Calculated properties

- NiRh2S4 [C2/m]: r2SCAN magnetization M 0.00 μB/atom
- Mn6FeCo [P4/mmm]: r2SCAN cell volume per atom 12.7 Å^3/atom
- TiRh [P4/mmm]: r2SCAN (remark: the magnetic order is undecided) magnetization M 0.00 μB/atom
- Fe2BeSi [I4/mmm]: r2SCAN largest local moment 1.55 μ_B, μ_0M_s 0.00 T, abs((N_↑ − N_↓)/(N_↑ + N_↓)) at EF 0.00 %, min(E_non-FM) − EFM -33 meV per magnetic atom
- ordered LiSn0.5Si0.5S2 [I-42m]: r2SCAN+rVV10 calculated smallest direct band-gap energy Eg,dir 2.16 eV
- MgMnTe2 [P-4m2]: HSE06 calculated smallest direct band-gap energy Eg,dir 3.23 eV, calculated E_gap with SO coupling 3.05 eV
- α-Al2O3: HSE06 calculated bandgap energy 8.14 eV; vs experiment: band gap = 8.8 eV
- (112)-oriented AgCu2SbTe4 surface [I-4]: r2SCAN+rVV10 surface energy 0.39 J m⁻²
- Y3Co3Ga8 [Immm]: r2SCAN largest local moment 1.74 μ_B, μ_0M_s 0.00 T, abs((N_↑ − N_↓)/(N_↑ + N_↓)) at EF 0.00 %, min(E_non-FM) − EFM -28 meV per magnetic atom
- SrH2Cl4 [Fdd2]: AFQMC on cohesion (with the RPA's size correction) E_coh (AFQMC) 3.22 eV/atom, relative correlation contribution to the cohesive energy 28 %
- SrGe2 [Pnma]: HSE06 calculated smallest direct band-gap energy Eg,dir 1.04 eV, calculated E_gap with SO coupling 0.77 eV
- Te2Se [P63mc]: vdW-DF-cx cell volume per atom 29.1 Å^3/atom
- Ge3TeSe2 [P3m1]: r2SCAN+rVV10 E_form -0.13 eV/atom
- MnCoCuGe2 [Pmma]: PBEsol B0 158 GPa
- alpha-LiAlO2 [R-3m], gap: G0W0, wavelength: 150, thickness: 500: r2SCAN with independent particles and G0W0's gap, at long wavelengths long-wavelength refractive index (IPA) 1.62, static birefringence Δn (IPA) 0.018; vs experiment: LiAlO2 (orthorhombic, Pna21): refractive index = 1.615 (at 589 nm, greatest principal value)
- V2Cu3Sb4 [P63/mmc]: r2SCAN magnetization M 0.00 μB/atom